formula & symmetry & system & theory & theoretical lowest direct band-gap energy E$_{dir}$ [eV] & experiment \\
\hline
CaB$_2$C$_2$ & Pnnm & - & r2SCAN+rVV10 & 0.384 & - \\
Li$_3$Sb & Fm$\bar{3}$m & +1.2% [110]/[001] shear strain & r²SCAN & 2.951 & Li3Sb (Fm-3m): smallest direct gap 3.1 eV (film, optical) \\
CuNO$_3$ & R$\bar{3}$c & - & GGA-PBEsol & 0.503 & - \\
Zn$_3$CdGeO$_6$ & R3m & - & r²SCAN & 0.286 & - \\
AlLiC$_2$O$_6$ & R$\bar{3}$ & - & HSE & 7.306 & - \\
kesterite-type ZnAg$_2$GeS$_4$ & - & - & DD-r2SCANH & 2.458 & ZnAg2GeS4 (tetragonal, I-42m): band gap 2.5 eV \\
Rb$_2$TeS$_2$ & Cmc2$_1$ & (001) biaxial strain, ε = +1% & r2SCAN+D4 & 1.411 & - \\
ordered TiPtGe$_{0.5}$Si$_{0.5}$ & R3m & - & DD-RSH-CAM & 1.840 & - \\
coesite (SiO$_2$) & - & +1% biaxial strain in (010), no Poisson relaxation & rev-vdW-DF2 & 5.798 & unstrained SiO2 (P42/mnm): optical gap 8.75 eV (single crystal, 290 K, optical absorption threshold) \\
SrBa$_2$Sb$_2$ & P$\bar{3}$m1 & at the lattice parameters of Ba$_2$SrBi$_2$ & DD-RSH-CAM & 1.066 & - \\
CdLi$_2$SiSe$_2$STe & Cm & (001) biaxial strain, ε = +0.8% & HSE & 2.710 & - \\
AlBN2 & Pmn21 & -1% biaxial strain in the (001) plane & HSE & 6.215 & - \\